- Co2MoTa (No. 65): HSE06 calculated band gap Eg 0.00 eV
- CaAgGa2Si (Imm2), on the lattice of CaCuGa2Si: HSE06 calculated band gap Eg 0.00 eV
- AlCr2N3Y6 (No. 12): AM05 (remark: not the ground state) net spin moment 0.70 μB/atom
- Mg2CdZn2S5 (I-4m2), +3% biaxial strain in the (001) plane: r2SCAN a 4.064 angstrom, length of lattice vector c 26.98 angstrom, ρ_calc 3.370 g/cm^3, mean nearest-neighbour distance 2.424 angstrom, shortest bond length from Cd to its first coordination sphere 2.540 angstrom, largest Cd–ligand distance in the first coordination shell 2.540 angstrom
- RuTi (No. 123): optB88-vdW heat of formation -0.78 eV/atom [experiment: RuTi (Pm-3m): formation enthalpy = -154 kJ/mol (calorimetry)]
- Cs2PuCl6 (cesium hexachloroplutonate(IV)) (No. 164): PBEsol+U calculated band gap Eg 1.76 eV
- Rh4As4Se3S (R3): HSE06 ρ_calc 7.951 g/cm^3, mean nearest-neighbour distance 2.401 angstrom, a 8.313 angstrom, length of lattice vector c 10.26 angstrom, average distance between S and its 4 nearest neighbours 2.417 angstrom, average distance between Se and its 4 nearest neighbours 2.462 angstrom
- AgAu2Cu (No. 65): LDA volume per atom 15.2 A^3/atom
- Al2InMg3Y6 (No. 71): r2SCAN average distance between In and its 8 nearest neighbours 3.257 angstrom
- B4Mn2Zr (No. 44): r2SCAN heat of formation -0.42 eV/atom
- ordered Ga2Si0.5Ge0.5S (No. 82): r2SCAN electron effective mass m* 0.11 m0
- Mg2Se4Si (No. 227): SevenNet-0 (machine-learned potential) volume per atom 22.9 A^3/atom
- ordered Cs2Mo0.5W0.5O2S2 (No. 5): DD-r²SCANH calculated band gap Eg 4.94 eV
- Ca2GeSe3 (P-3m1): r2SCAN lowest optical-branch frequency at the BZ center (negative for an imaginary mode) 28.82 cm^-1
- O18Se7Te (No. 146): r²SCAN+D3(BJ) volume per atom 13.0 A^3/atom
- Cl4CuGa (No. 82): MACE-MPA-0 (machine-learned potential) (remark: doubtful: it relaxed to a cell whose proportions differ from the given one's by over 8%) lowest optical-branch frequency at the BZ center (negative for an imaginary mode) 43.85 cm^-1
- ordered Sc0.5In0.5N (No. 141), -0.75% (001) biaxial strain: HSE06 calculated direct band gap 2.777 eV
- Sb3Se2 (No. 139): HSE06 calculated band gap Eg 0.00 eV
- MoGeSi (I4mm): LDA K0 206 GPa
- WTi4C5 (P-6m2): AM05 density of states within about 0.2 eV of the Fermi energy 0.424 states/eV per atom
- Ga2Hg2O5 (No. 160): PBEsol volume per atom 12.8 A^3/atom
- AsAuGe (No. 156): SOGGA volume per atom 18.4 A^3/atom
- Cu2TiZn (No. 216): PBEsol lowest optical-branch frequency at the BZ center (negative for an imaginary mode) 168.8 cm^-1
- LaCu3Al2 (P6/mmm): HSE06 (remark: without LO-TO splitting) highest Γ-point phonon frequency 311 cm^-1